Ge3Se4 (#12) by r2SCAN meta-GGA → V/N 23.0 Å3/atom
VSrO3 (#11) by BEEF-vdW → largest local magnetic moment (spin contribution) 0.978 Bohr magnetons
K3AlF6 (Fm-3m), started as Fm-3m by HSE06 hybrid DFT → calculated energy band gap 8.56 eV
In3Co (#136), +2.25% uniaxial strain along [110] by PET-OMat-S (machine-learned potential) → V/N 21.3 Å3/atom; vs experiment: unstrained In3Co (P42/mnm): volume 20.70 Å³/atom (diffraction)